Simulation summary

[r2SCAN+SOC] In2Au3Zr2 (R-3m): atomic volume = 21.5 Å³ per atom
[DFT-LDA] hexagonal gallium phosphide, -0.75% isotropic strain within the (10-10) plane: atomic volume = 19.5 Å³ per atom [observed: unstrained GaP (F-43m): volume 20.24 Å³/atom (diffraction)]